Task: estimate the PET-OMAD-S (machine-learned potential) result for La2ZnGa3Al4 (P-4m2) (remark: without LO-TO splitting).
Answer: highest phonon wavenumber at q = 0 (without LO–TO splitting) 333 1/cm

Experimentally, unstrained Sb2Te3 (rhombohedral, R-3m) has a highest zone-centre phonon of 165 cm⁻¹ (Raman spectroscopy).
Task: estimate the r2SCAN+D3(BJ) result for rhombohedral antimony telluride (-0.8% uniaxial deformation along [1-100]) (remark: without LO-TO splitting).
Answer: highest phonon wavenumber at q = 0 (without LO–TO splitting) 175 1/cm

Task: estimate the r²SCAN result for Mo2IrRh (P4/mmm) (+2.4% biaxial strain in the (001) plane) (remark: doubtful: differences from other cells or methods may come from unequal k-meshes, smearings or other settings; without LO-TO splitting).
Answer: highest phonon wavenumber at q = 0 (without LO–TO splitting) 182 1/cm

Task: estimate the rVV10 result for Ti3SeS5 (R3) (on the lattice of Zr3SeS5) (remark: without LO-TO splitting).
Answer: highest phonon wavenumber at q = 0 (without LO–TO splitting) 276 1/cm

Task: estimate the GGA-PBEsol result for Cs2Cd2SnTe4 (C2/m, No. 12) (-2% uniaxial deformation along [100]) (remark: without LO-TO splitting).
Answer: highest phonon wavenumber at q = 0 (without LO–TO splitting) 160 1/cm

Task: estimate the HSE06 result for In3AsO4 (P6_3, No. 173) (remark: without LO-TO splitting).
Answer: highest phonon wavenumber at q = 0 (without LO–TO splitting) 812 1/cm

In experiments on CdS (F-43m), the highest zone-centre phonon is 246 cm⁻¹ (film, 4.1 nm, 100 K, in situ resonant Raman).
Task: estimate the GGA-PBEsol result for CdS (cadmium sulfide) (P6_3mc, No. 186) (6 GPa) (remark: without LO-TO splitting).
Answer: highest phonon wavenumber at q = 0 (without LO–TO splitting) 332 1/cm

Q: What does MACE-MPA-0 (machine-learned potential) give for VRh3 (Pm-3m, No. 221) (uniaxial [111] strain of +1.5%, laterally clamped) (remark: without LO-TO splitting)?
A: The highest phonon wavenumber at q = 0 (without LO–TO splitting) is 201 1/cm.

Task: estimate the GGA-PBEsol result for Hg2Zn3Se4Te (R3m, No. 160) (2 GPa) (remark: without LO-TO splitting).
Answer: highest phonon wavenumber at q = 0 (without LO–TO splitting) 236 1/cm

Q: What does GGA-PBEsol give for Ba5Nb4O15 (P-3m1) (remark: without LO-TO splitting)?
A: The highest phonon wavenumber at q = 0 (without LO–TO splitting) is 836 1/cm.

Q: What does GGA-PBEsol give for WSiO4 (I4_1md, No. 109) (keeping the RuWO4 lattice) (remark: without LO-TO splitting)?
A: The highest phonon wavenumber at q = 0 (without LO–TO splitting) is 665 1/cm.

Q: What does PBEsol+D3(BJ) give for CaAl2Te4 (I422, No. 97) (remark: without LO-TO splitting)?
A: The highest phonon wavenumber at q = 0 (without LO–TO splitting) is 352 1/cm.